chalcopyrite BeSiN₂, (110) facet, film 10.1 angstroms in thickness / DFT (PBE) / computed minimum direct band gap: 2.618 eV
HfPtS2Se2 in Pm / optB88-vdW / computed minimum direct band gap: 0.765 eV
Cd2ZnS2Se in Imm2, (010) surface, 6.1 Å film / HSE06@PBE / computed minimum direct band gap: 2.575 eV
GaAlPSb in P3m1, (11-20) facet, film 6.1 angstroms in thickness / HSE06 hybrid DFT / computed minimum direct band gap: 1.427 eV
B4 MgSe, (10-10) facet, film 7.3 angstroms in thickness / DFT (PBEsol) / computed minimum direct band gap: 2.723 eV; vs observed: bulk MgSe (zinc blende, F-43m): band gap = 4.05 eV (300 K)
In₃P₂As in Imm2, (010) facet, film 19.2 angstroms in thickness / HSE06 hybrid DFT / computed minimum direct band gap: 1.258 eV
As₂Si₃O₉ in P6₃/m / DFT-LDA / computed minimum direct band gap: 4.802 eV
PbI₂ in P4₂/mnm, (001) facet, film 7.1 angstroms in thickness / HSE06@PBE / computed minimum direct band gap: 2.283 eV; vs observed: bulk PbI2 (hexagonal, P-3m1): band gap = 2.32 eV (298 K)
YSc₄N₅ in Immm, (010) facet, film 9.2 angstroms in thickness / DFT (PBE) (remark: doubtful: the gap is so narrow that the bands may be crossed or inverted) / computed minimum direct band gap: 0.121 eV
TiSnO₄ in I-4m2, (100) facet, film 5.8 angstroms in thickness / HSE03 / computed minimum direct band gap: 3.611 eV
zinc-blende SiGe in F-43m, (110) facet, 9.8-Å-thick slab passivated with hydrogen / DFT (PBE) / computed minimum direct band gap: 1.077 eV
InGaZnO₄ in R3m, (11-20) facet, film 8.4 angstroms in thickness / PBE+D3 / computed minimum direct band gap: 1.463 eV; vs observed: bulk InGaZnO4 (R-3m): band gap = 3.5 eV (single crystal)
BN in P-6m2, ultrathin sheet, 2L / DFT-LDA / computed minimum direct band gap: 4.343 eV; vs observed: BN (hexagonal (layered), P63/mmc): smallest direct gap = 6.42 eV (film, 300 K, photocurrent excitation spectroscopy)
marcasite-type FeSe2 in Pnnm / HSE06 hybrid DFT (remark: doubtful) / computed minimum direct band gap: 2.101 eV
ScAgP₂S₆ in P-31c, ultrathin sheet, 2L / PBE+D3(BJ) / computed minimum direct band gap: 1.949 eV
InGaAlN₃ in P3m1, (11-20) facet, film 6.5 angstroms in thickness / DFT (PBEsol) / computed minimum direct band gap: 1.248 eV
ScInO₃ in R-3, (0001) facet, film 9.7 angstroms in thickness / DFT-LDA / computed minimum direct band gap: 2.677 eV
La₄N₂S₃ in Pnnm / HSE03 / computed minimum direct band gap: 2.320 eV
MgZnO₂ in R3m, (11-20) facet, film 6.5 angstroms in thickness / DFT (PBE) / computed minimum direct band gap: 1.929 eV; vs observed: MgZnO2 (alloy, P63mc): band gap = 4.5 eV (film)
periclase (MgO), (001) facet, film 6.3 angstroms in thickness / PBE0@PBE / computed minimum direct band gap: 5.768 eV; vs observed: bulk MgO (Fm-3m): band gap = 7.8 eV (direct)
GeBiSbSe₄ in R3m / HSE06 hybrid DFT (remark: doubtful: the step to a band edge, which was taken from another method's bands, may not hold here) / computed minimum direct band gap: 0.196 eV
InGa2As3 in Imm2, (100) surface, 10.2 Å film / HSEsol / computed minimum direct band gap: 1.578 eV
PbSnSe₂ in R-3m, (11-20) facet, film 8.7 angstroms in thickness / DFT (PBE) / computed minimum direct band gap: 0.973 eV
PbSiN2 in P3m1 / PBE+D3(BJ) / computed minimum direct band gap: 1.272 eV
LiNbO3-type LiTaO₃ / HSE06@PBE / computed minimum direct band gap: 5.677 eV; vs observed: smallest direct gap = 4.9 eV (298 K)
CdHgSSe in P3m1, (11-20) surface, 6.4 Å film / r2SCAN meta-GGA / computed minimum direct band gap: 1.868 eV
Sn3SeTe2 in C2/m, (010) surface, 13.1 Å film / TPSS / computed minimum direct band gap: 0.603 eV
GeSiO₄ in Cmmm, (010) facet, film 15.3 angstroms in thickness / PBE+D3(BJ) / computed minimum direct band gap: 2.219 eV
Pb₅SSe₂Te₂ in R3m, (010) facet, film 8.8 angstroms in thickness / DFT (PBEsol) / computed minimum direct band gap: 1.022 eV
Si₃GeSn₂ in Imm2 / HSE06 hybrid DFT / computed minimum direct band gap: 0.749 eV
zinc-blende ZnSe in F-43m, (110) surface, 11.8 Å film / HSE06 hybrid DFT / computed minimum direct band gap: 3.015 eV; vs observed: bulk ZnSe (F-43m): band gap = 2.7 eV (bulk)
ilmenite-type ZnGeO₃ / HSE06@PBE / computed minimum direct band gap: 4.481 eV